crystal & space group & case & theory & remark & result & measured \\
\hline
triclinic Ca8Sr3Ba3 & P-1, triclinic & neutral calcium-site vacancy (next to 4 Ba, 6 Ca and 2 Sr), 28-atom cell, chemical potentials of the pure elements & hybrid DFT (HSE06) & doubtful: it includes the strain energy of another functional's geometry & defect formation enthalpy ΔHf 1.0 eV & - \\
Ni3Sn-type AlLa3 & P63/mmc, hexagonal & (0001) surface, 10.7 Å thick film & hybrid DFT (HSE06) & doubtful: it includes the strain energy of another functional's geometry & surface formation energy 0.8 J m⁻² & - \\
Sc2GaAlN4 & Pm & neutral N vacancy (next to 1 Al, 2 Ga and 1 Sc), 32-atom cell & DFT (r2SCAN) & - & total magnetic moment per cell 1 μB; maximum spin magnetic moment on a single atom 0.088 μB & - \\
hexagonal Sc4GeN3 & P63/mmc, hexagonal & - & r2SCAN+SOC & - & electronic DOS in a window of about ±0.4 eV centered on the Fermi energy 0.181 states/eV per atom & - \\
trigonal Al3NiPt2Hf3 & P31m, trigonal & neutral platinum on the hafnium site, 27-atom cell, chemical potentials of the pure elements & DFT (r2SCAN) & - & defect formation enthalpy ΔHf 1.2 eV & - \\
M'-type yttrium tantalate & - & sodium atom occupying a tantalum lattice site, 12.5% Na-doped & DD-r2SCANH & doubtful & theoretical largest eigenvalue gap in the neighborhood of the Fermi level 3.499 eV & YTaO4 (P2/c): optical gap 5.1 eV (at an unstated temperature, from absorption and luminescence, on a powder) \\
orthorhombic La4GeTe3 & Cmmm, orthorhombic & arsenic atom occupying a germanium lattice site, 1 in every 4 substituted & rev-vdW-DF2 & - & substitutional energy -1.2 eV & - \\
tetragonal RhCaN & P4/mmm, tetragonal & (110) surface, 12.6 Å thick film & r2SCAN+SOC & - & surface formation energy 0.8 J m⁻² & - \\
cubic Rh3Cr & Pm-3m, cubic & (111) surface, 6.5 Å thick film & SevenNet-l3i5 (machine-learned potential) & - & surface formation energy 1.9 J m⁻² & - \\
monoclinic AsP & P21/m, monoclinic & lead atom occupying an arsenic lattice site, 1 in every 16 substituted & r2SCAN+D3(BJ) & doubtful: it includes the strain energy of another functional's geometry & substitutional energy 0.3 eV & - \\
rhombohedral Ti3Ta4C7 & R3m, rhombohedral & - & PET-MAD-S 1.6 (machine-learned potential) & - & elastic stiffness c44 203.1 GPa; νH 0.229 & - \\
rhombohedral NiNaAsO4 & R-3, rhombohedral & hydrogen atom occupying an oxygen lattice site (3-fold site), 1 in every 24 substituted & HISS & - & theoretical largest eigenvalue gap in the neighborhood of the Fermi level 2.844 eV; theoretical HOMO-LUMO gap 2.844 eV; total magnetic moment per cell 11 μB; maximum spin magnetic moment on a single atom 1.772 μB & - \\
Hf2Ni3CuAl2 & P3m1 & neutral Al-on-Ni antisite (next to 3 Al, 4 Hf and 4 Ni), 32-atom cell & hybrid DFT (HSE06) & - & electronic DOS in a window of about ±0.4 eV centered on the Fermi energy 0.352 states/eV per atom & - \\
NiC2O4 & P21/c & Pt substituting for Ni, 1 in 4 & DFT (r2SCAN) & not the ground state; doubtful: a label or description may not fit the structure that was computed & average distance from the dopant site to its 6 nearest neighbors 2.253 angstrom & - \\
monoclinic Zn5Au & P21/m, monoclinic & (100) surface, 7.7 Å thick film & hybrid DFT (HSE06) & - & work function 4.3 eV & - \\
Mg4La2PtAg & Amm2 & (110) surface, 5.8 Å film & vdW-DF2 & - & theoretical bandgap energy 0.0 eV & - \\
rhombohedral Ni6Fe & R-3, rhombohedral & (10-11) surface, 12.3 Å thick film & DFT (PBEsol) & - & work function 4.6 eV & - \\
tetragonal YLaP2 & P4/mmm, tetragonal & - & DFT (r2SCAN) & - & electronic DOS in a window of about ±0.4 eV centered on the Fermi energy 0.091 states/eV per atom & - \\
orthorhombic Mo2W5Ta & Pbam, orthorhombic & neutral tungsten on the tantalum site, 32-atom cell, chemical potentials of the pure elements & hybrid DFT (HSE06) & doubtful: it includes the strain energy of another functional's geometry & defect formation enthalpy ΔHf 0.5 eV & - \\
monoclinic Ti5Se3S & Cm, monoclinic & - & PET-OMAD-S (machine-learned potential) & - & volume 17 Å³ per atom & - \\
trigonal Fe2HfBa3O9 & P-3m1, trigonal & neutral barium-site vacancy (site 2 of 2), supercell of 30 atoms & DFT (r2SCAN) & - & mean outward displacement of first-shell atoms from the defect site 0.022 angstrom; largest displacement of a host atom 0.388 angstrom & - \\
W5RuIr4 & P4/mmm & (110) surface, 7.8 Å film & DFT (PBEsol) & - & theoretical bandgap energy 0.0 eV & - \\
B27 iron monoboride & - & (001) surface, 7.9 Å thick film & BLYP & - & work function 4.4 eV & FeB (Pnma): work function 3.6 eV \\
cubic ZnMg3S4 & P-43m, cubic & chlorine atom occupying a sulfur lattice site, 1 in every 16 substituted & hybrid DFT (HSE06) & - & theoretical largest eigenvalue gap in the neighborhood of the Fermi level 3.877 eV; theoretical HOMO-LUMO gap 0.000 eV & - \\